{"formula": "Cmcm La₃TaO₇(001)/P4̄m2 CdZnTe₂(100) [zincblende (110)]", "xc": "r2SCAN+rVV10", "work of separation W_sep [J/m^2]": 0.41}
{"formula": "Ba3LaInO6", "sg": "R-3c", "xc": "r²SCAN", "electron effective mass including polaronic renormalisation [m₀]": 1.2}
{"formula": "NdPt", "sg": "Pnma", "xc": "r²SCAN", "V_zz(Pt) [×10²¹ V/m²]": -16.8, "asymmetry parameter of the electric field gradient at Pt": 0.88}
{"formula": "Ba₂LaRuO₆", "sg": "C2/m", "xc": "r2SCAN with spin–orbit coupling", "local orbital moment on Ru with [0.79 0.09 1] as the spin quantisation axis [μB]": -0.017, "local orbital moment on Ru with [−0.05 1 −0.07] as the spin quantisation axis [μB]": -0.018}
{"formula": "LiY₂IrO₆", "sg": "P2₁/c", "case": "193Ir Mössbauer spectroscopy", "xc": "r²SCAN", "quadrupole splitting ΔE_Q of Ir [mm/s]": 3.84, "V_zz(Ir) [×10²¹ V/m²]": 24.6, "asymmetry parameter of the electric field gradient at Ir": 0.27}
{"formula": "BaNb₂O₃(PO₄)₂", "sg": "R3̄c", "case": "mobile electrons", "xc": "HSE06 with spin–orbit coupling", "thermoelectric power at 300 K and a carrier density of 1e+18 cm⁻³ [uV/K]": -729, "thermoelectric power at 300 K and a carrier density of 1e+19 cm⁻³ [uV/K]": -532, "thermoelectric power at 300 K and a carrier density of 1e+20 cm⁻³ [uV/K]": -341, "thermoelectric power at 300 K and a carrier density of 1e+21 cm⁻³ [uV/K]": -175}
{"formula": "BaCuScS₃", "sg": "Cmcm", "xc": "GW (G₀W₀@r2SCAN)", "calculated direct band gap [eV]": 2.25, "bandgap calculated with spin–orbit coupling (SOC) [eV]": 2.08, "calculated direct gap E_g,dir with spin-orbit coupling included [eV]": 2.25, "experiment": "band gap 2.06 eV (powder, diffuse reflection spectroscopy)"}
{"formula": "PdV4S8", "sg": "I-4m2", "xc": "r²SCAN", "μ_0M [T]": 0.31, "spin polarization P at the Fermi energy [%]": 12}